Computed values

Crystal  Space group  Functional  Cell volume per atom [Å^3/atom]  expt.
NaZnFe2(PO4)3  P212121  r²SCAN+U  12.3  volume 12.41 Å³/atom (293 K, diffraction)
Cu₄F₈K  C2/m, monoclinic  r2SCAN  16.6  -
B₄Ta₂V  Immm, orthorhombic  r2SCAN  9.8  -
YZrCo8B2  Cmmm  r2SCAN  12.0  -
Ag2CuGaSe4  I-4  r2SCAN  23.8  -
C₁₆H₁₅NO₃  P-1, triclinic  r²SCAN+rVV10  8.3  -
Al₈Mg₃Sr₃  Immm, orthorhombic  r2SCAN  23.5  -
F₅IRb₂  P-1, triclinic  r2SCAN  22.1  -
Tl₃CmBr₆  P2₁/c, monoclinic  r²SCAN+rVV10  35.1  -
rock salt ORa  -  r2SCAN  23.5  -
GaPd₂Pr  Pnma, orthorhombic  r2SCAN  19.4  -
Pu₂Se₆Tl₃V  C2/m, monoclinic  r²SCAN+rVV10  27.5  -
VP2O7  P21/c  r²SCAN+U  12.5  VP2O7 (P21): volume 12.38 Å³/atom (diffraction)
BaCuMg₂Se₄  Cmcm, orthorhombic  r2SCAN  23.6  -
F₆FeTl₂Zn  Immm, orthorhombic  r²SCAN+U  14.3  -
AgGd₂Si₃  Imm2, orthorhombic  r2SCAN  20.2  -
MgTiIrZn  F-43m  r2SCAN  15.1  -
Ti6CoN  P-1  r2SCAN  14.5  -
CsKS₃Zr  C2/c, monoclinic  r²SCAN+rVV10  31.0  -
CaCoIr2Ga4  R-3m  r2SCAN  16.5  -
Sr2CuO2ICl  I4mm  r²SCAN+rVV10  20.1  -
Cu₃IrLa₂Sn₄  P-4m2, tetragonal  r2SCAN  21.7  -
As₂MnRbRu  I-4m2, tetragonal  r2SCAN  22.6  -
Hf₅IrMn₄  P4/mmm, tetragonal  r2SCAN  16.6  -